DFT results

Pd3CuGa2 (space group P4/mmm)
functional: DFT-HSE06
theoretical band gap: 0.00 eV

TiCoGe2 (space group P4/nmm)
functional: DFT-HSE06
theoretical band gap: 0.00 eV

(110)-oriented wolframite-type scandium orthoniobate surface (space group P2/c), film 7.3 angstroms in thickness
functional: HSE12s
theoretical band gap: 4.75 eV
measured: bulk ScNbO4 (monoclinic wolframite-type, P2/c): band gap 4.8 eV (powder, UV-vis diffuse reflectance)

HfTaVC2 (space group R3m)
functional: r2SCAN+D3(BJ)-ATM
theoretical band gap: 0.00 eV